rhombohedral zirconium titanium niobium nitride Zr₄Ti₂NbN₇ (R3̄m, rhombohedral) (-0.5% isotropic strain within the (0001) plane) was studied in PBE, where its strain component in the direction normal to (0001) equals 0.447 %.
Within LDA, trigonal V₂GeSn (P3m1, trigonal) is found to have an average electron speed at the Fermi level of 2.809 10⁵ m/s.
Y2InN3 (I4/mmm) (on the lattice of Sc2InN3) was studied in PBE, where its calculated bandgap equals 0.5 eV.
Within PET-OMat-S+D3(BJ) (machine-learned potential), trigonal HfSnSSe₃ (P3m1, trigonal) is found to have a volume per atom of 24 Å³/atom.
Within PBEsol, Ta2NbPN2 (Pm) is found to have a density of states N(E) averaged over approximately EF ± 0.2 eV of 0.243 states/eV per atom.
Within r²SCAN, W3Ge2Si4 (C2/m) (+1.5% shear strain between [001] and [010]) is found to have a calculated bandgap of 0.0 eV.
rhombohedral Sn₃Si₄Ge₇ (R3m, rhombohedral) (-1.6% isotropic strain within the (0001) plane) was studied in PBE, where its lattice parameter a equals 4.078 Å, its c-axis lattice parameter equals 71.66 Å, its calculated density equals 4.715 g/cm³, its mean nearest-neighbour (NN) spacing equals 2.484 Å, its shortest Si–neighbor distance in the first coordination shell equals 2.410 Å and its maximum first-shell bond length around silicon equals 2.474 Å.
tetragonal tungsten ruthenium oxide WRuO₄ (P4̄2₁m, tetragonal) was studied in PBE (remark: doubtful: it includes the strain energy of another functional's geometry), where its heat of formation equals -1.6 eV per atom.
Within RPBE, Fe2BSb (P21) is found to have a density of states N(E) averaged over approximately EF ± 0.2 eV of 0.638 states/eV per atom, a spin polarisation in the vicinity of the Fermi level of -40.12 % and a largest local spin magnetic moment μ_spin of 2.288 μ_B.
AlLuO3 (P3m1) was studied in MACE-MPA-0 (machine-learned potential), where its volume per atom equals 12 Å³/atom.
Sc2GaAl (Cmmm) (+0.8% biaxial strain in the (100) plane) was studied in PBE, where its maximum first-shell bond length around gallium equals 3.170 Å and its strain component in the direction normal to (100) equals -0.696 %.
L12 Pt₃Ag (+1.5% isotropic strain within the (110) plane) was studied in r²SCAN, where its lowest zone-centre optic mode frequency (negative when imaginary) equals 113.6 cm⁻¹.
Ruddlesden-Popper Sr2ZrO4 (I4/mmm) (-4.5% biaxial strain in the (001) plane, other dimensions held) was studied in r²SCAN (remark: doubtful), where its CBM effective mass equals 0.49 m₀.
Experiment gives In0.5Ga0.5N (alloy, wurtzite, P63mc) a band gap of 1.75 eV (film, 295 K, optical absorption). tetragonal indium gallium nitride InGaN₂ (P4̄m2, tetragonal) was studied in GW (G₀W₀@PBE), where its calculated bandgap equals 0.9 eV.
Within HSE06@PBE, tetragonal lead hafnium zirconium oxide Pb₂HfZrO₆ (P4/mmm, tetragonal) (at p = 3 GPa) is found to have a calculated bandgap of 3.5 eV.
Al2NP (P-6m2) was studied in optB88-vdW, where its volume per atom equals 21 Å³/atom.